Ga5Al2P2As5 (R3m), +3% strain applied along the [1-100] axis / PBE / volume per atom: 23 Å³/atom
Ge5Sn3 (P3m1) / PBE / volume per atom: 28 Å³/atom
ZnSnPBi (I212121) / r2SCAN / volume per atom: 28 Å³/atom
strontium magnesium tungstate (Sr2MgWO6) (Fm-3m), +3.6% (001) biaxial strain / r2SCAN / volume per atom: 13 Å³/atom
cadmium zinc oxide CdZn2O3 (Imm2), -1.5% (001) biaxial strain / r2SCAN / volume per atom: 13 Å³/atom
ScCo4Al8 intermetallic (I4/mmm), -0.8% (110) biaxial strain / PBEsol / volume per atom: 13 Å³/atom
hafnium tantalum titanium oxide HfTaTi2O8 (Pmmm), +0.5% (001) biaxial strain / CHGNet 0.3.0 (machine-learned potential) / volume per atom: 12 Å³/atom
aluminum arsenide Al4As3 (R-3m) / PET-OMat-S (machine-learned potential) / volume per atom: 19 Å³/atom
Zn2AsBr (R3m) / PET-OMAD-S (machine-learned potential) / volume per atom: 25 Å³/atom
MgSr2TeO6 (P4/mmm), 6 GPa / LDA / volume per atom: 12 Å³/atom
AuCuFe2Sb2 (P-4m2) / MACE-MPA-0 (machine-learned potential) / volume per atom: 17 Å³/atom
hafnium niobium selenide HfNbSe4 (P-4m2) / PBEsol / volume per atom: 22 Å³/atom
Ba2TiSbS6 (P-3m1) / LDA / volume per atom: 23 Å³/atom
Nb3Mo3CuAl intermetallic (R3) / PBE / volume per atom: 16 Å³/atom
HfNb3N4 (Pmm2) / r2SCAN / volume per atom: 11 Å³/atom
Pb2ZnN2 (I4/mmm) / PBEsol / volume per atom: 18 Å³/atom
platinum palladium nickel silicide Pt2PdNiSi4 (Pm), +2% (001) biaxial strain / PBEsol / volume per atom: 14 Å³/atom
HfS2 (P63mc) / SevenNet-l3i5+D3(BJ) (machine-learned potential) / volume per atom: 22 Å³/atom
MgAgAs-type ScAuSn / r2SCAN / volume per atom: 23 Å³/atom [experimental value: volume 22.04 Å³/atom (diffraction)]
ruthenium cobalt silicide RuCo3Si8 (Cmmm) / GFN1-xTB (tight binding) / volume per atom: 14 Å³/atom
WC-type molybdenum monocarbide / RPBE / volume per atom: 11 Å³/atom
CdZn4SSe4 (R3m), +1.5% uniaxial strain along [0001] / PBE / volume per atom: 24 Å³/atom
mercury indium sulfide (HgIn2S4) (I-4), 2 GPa / SevenNet-0 (machine-learned potential) / volume per atom: 26 Å³/atom [experimental value: HgIn2S4 (Fd-3m) at ambient pressure: volume 22.57 Å³/atom (diffraction)]
barium strontium titanium oxide Ba2SrTi3O9 (Cmmm), 4 GPa / LDA / volume per atom: 12 Å³/atom
iridium platinum nickel silicide IrPt2NiSi4 (Pm), +0.75% (100) biaxial strain / PBE / volume per atom: 15 Å³/atom
indium gallium nitride InGa3N4 (P3m1) / r2SCAN / volume per atom: 12 Å³/atom
aluminum gallium arsenide Al3GaAs4 (P-43m), -0.75% (111) biaxial strain / PBE+D3(BJ) / volume per atom: 23 Å³/atom
magnesium zinc oxide Mg2ZnO3 (P-3m1), -0.8% strain applied along the [0001] axis / PET-OMat-S+D3(BJ) (machine-learned potential) / volume per atom: 10 Å³/atom
Li2Cd2NAs (R3m), 15 GPa / PBE / volume per atom: 14 Å³/atom
WMoO6 (Pmm2), +2.4% biaxial strain in the (001) plane / PET-OMat-S (machine-learned potential) / volume per atom: 15 Å³/atom
high quartz (silicon dioxide) / PBEsol / volume per atom: 14 Å³/atom [experimental value: volume 13.23 Å³/atom (diffraction)]
Ruddlesden-Popper Sr2ZrO4 (I4/mmm), -0.8% uniaxial strain along [001] / WC / volume per atom: 15 Å³/atom